We ran DFT-r2SCAN on Ag substituting for Ni (site 4 of 4) in MnFe2Ni9 [Cmmm] (5.56% Ag) and found that its unit cell dimension a is 5.046 Å, its b is 15.19 Å, its unit cell dimension c is 3.527 Å, its average distance from the dopant site to its 12 nearest neighbors is 2.581 Å and its change in average atomic volume is 2.751 %.
When LaAuSTe [R-3m] is calculated with rVV10, the unit cell dimension a is 4.737 Å, the unit cell dimension c is 36.34 Å, the ρ is 6.991 g/cm3, the ⟨d_NN⟩ is 2.808 Å and the avg. interlayer spacing is 12.11 Å.
Experiment gives Mg3Al2Si3O12 (Ia-3d) a = 11.53 Å (pyrope garnet). We ran DFT-r2SCAN on Mg3Al2Si3O12 [Ia-3d] and found that its unit cell dimension a is 11.45 Å.
We ran DFT-r2SCAN on the point defect Cu_Ni (4-fold site) in Sr2PtNi3Ge4 [C222] (1 in 9) and found that its unit cell dimension a is 5.947 Å, its b is 5.994 Å, its unit cell dimension c is 10.00 Å, its average distance from the dopant site to its 4 nearest neighbors is 2.554 Å and its change in average atomic volume is 0.465 %.
We ran DFT-PBEsol on MgGaAlO4 [Imma] and found that its unit cell dimension a is 5.780 Å, its b is 5.858 Å, its unit cell dimension c is 8.255 Å, its ρ is 4.396 g/cm3, its ⟨d_NN⟩ is 1.941 Å and its average bond length from Mg to its 4 closest atoms is 1.961 Å.
We ran DFT-r2SCAN on the point defect Ag_Au (12-fold site) in Sr2Pd5Au5 [Pmmm] (1 in 10) and found that its unit cell dimension a is 4.476 Å, its b is 5.540 Å, its unit cell dimension c is 9.645 Å, its average distance from the dopant site to its 12 nearest neighbors is 2.987 Å and its change in average atomic volume is -0.021 %.
We ran DFT-r2SCAN on Rb4IrO4 [C2/m] and found that its unit cell dimension a is 9.689 Å, its b is 6.519 Å and its unit cell dimension c is 6.379 Å.
When MnCo3Al2 [P-3m1] is calculated with DFT-r2SCAN, the unit cell dimension a is 4.009 Å and the unit cell dimension c is 9.839 Å.
When the point defect Co_Ni (site 2 of 4) in Ni9Si2Sb [P4/mmm] (5.56% Co) is calculated with DFT-r2SCAN, the unit cell dimension a is 3.559 Å, the unit cell dimension c is 10.52 Å, the average distance from the dopant site to its 12 nearest neighbors is 2.460 Å and the change in average atomic volume is -0.140 %.
Measurements on Li3NbO4 (I-43m) find a = 8.412 Å (295 K, diffraction). When cation-ordered rocksalt trilithium niobate is calculated with DFT-r2SCAN, the unit cell dimension a is 8.386 Å.
When the point defect Pt_Pd in antiperovskite copper palladium nitride (1 in 8) is calculated with DFT-r2SCAN, the unit cell dimension a is 3.844 Å, the average distance from the dopant site to its 12 nearest neighbors is 2.707 Å and the change in average atomic volume is 0.050 %.
We ran DFT-r2SCAN on Y6Rh5Pd [Cmmm] and found that its unit cell dimension a is 4.837 Å, its b is 14.51 Å, its unit cell dimension c is 6.897 Å, its ρ is 7.922 g/cm3, its ⟨d_NN⟩ is 2.956 Å and its smallest interatomic separation is 2.949 Å.
When the point defect Pd_Ag in Ti2AgCu3 [P3m1] (1 in 9) is calculated with DFT-r2SCAN, the unit cell dimension a is 2.728 Å, the unit cell dimension c is 13.28 Å, the average distance from the dopant site to its 12 nearest neighbors is 2.757 Å and the change in average atomic volume is -0.169 %.
We ran DFT-r2SCAN on the point defect C_N in Sr4CaB3N6 [Im-3m] (1 in 12) and found that its unit cell dimension a is 7.633 Å, its average distance from the dopant site to its nearest neighbor is 1.425 Å and its change in average atomic volume is 0.744 %.
When the point defect Br_S in PtSbS [P2_13] (1 in 8) is calculated with DFT-r2SCAN, the unit cell dimension a is 6.290 Å, the average distance from the dopant site to its 4 nearest neighbors is 2.751 Å and the change in average atomic volume is 2.274 %.
When La substituting for Ta in D022 TaAl3 [I4/mmm] (1 in 9) is calculated with DFT-r2SCAN, the unit cell dimension a is 3.877 Å, the unit cell dimension c is 8.636 Å, the average distance from the dopant site to its 12 nearest neighbors is 2.940 Å and the change in average atomic volume is 3.773 %.
When Ir substituting for Zn (site 2 of 3) in Zn3Mo2O9 [P21/m] (1 in 6) is calculated with DFT-r2SCAN, the unit cell dimension a is 7.809 Å, the b is 7.034 Å, the unit cell dimension c is 8.716 Å, the average distance from the dopant site to its 5 nearest neighbors is 2.073 Å and the change in average atomic volume is 1.666 %.
When the point defect Cu_Rh in RhCoNiAl3 [P4mm] (1 in 4) is calculated with DFT-PBEsol, the unit cell dimension a is 2.879 Å, the unit cell dimension c is 8.728 Å, the average distance from the dopant site to its 14 nearest neighbors is 2.711 Å and the change in average atomic volume is -0.275 %.
When the point defect Sr_K in KAgCl3 [C2/c] (1 in 6) is calculated with DFT-r2SCAN, the unit cell dimension a is 15.59 Å, the b is 4.447 Å, the unit cell dimension c is 9.729 Å, the average distance from the dopant site to its 8 nearest neighbors is 3.088 Å and the change in average atomic volume is 1.792 %.
We ran DFT-HSE06 on the point defect Cl_O (site 3 of 3) in BaI2O6 [C2/c] (1 in 24) and found that its unit cell dimension a is 12.79 Å, its b is 8.172 Å, its unit cell dimension c is 9.089 Å, its average distance from the dopant site to its nearest neighbor is 2.758 Å and its change in average atomic volume is 5.261 %.
When the point defect Bi_Ca in CaMg3O4 [Cmmm] (1 in 6) is calculated with DFT-r2SCAN, the unit cell dimension a is 6.296 Å, the b is 8.782 Å, the unit cell dimension c is 3.090 Å, the average distance from the dopant site to its 6 nearest neighbors is 2.403 Å and the change in average atomic volume is 2.099 %.
We ran DFT-r2SCAN on the point defect Pt_Pd (next to 4 In, 6 Pd and 4 Zn) in Pd3ZnIn2 [P4/mmm] (1 in 12) and found that its unit cell dimension a is 3.163 Å, its unit cell dimension c is 9.775 Å, its average distance from the dopant site to its 14 nearest neighbors is 2.927 Å and its change in average atomic volume is 0.107 %.
When Fe substituting for Co in Co3N [P6322] (1 in 18) is calculated with DFT-PBEsol, the unit cell dimension a is 4.467 Å, the unit cell dimension c is 4.278 Å, the average distance from the dopant site to its 2 nearest neighbors is 1.865 Å and the change in average atomic volume is 0.264 %.
We ran r²SCAN+D3(BJ) on In substituting for Ga (site 4 of 5) in Ga5Al3Te3Se5 [P3m1] (1 in 15) and found that its unit cell dimension a is 3.887 Å, its average distance from the dopant site to its 4 nearest neighbors is 2.636 Å and its change in average atomic volume is 0.733 %.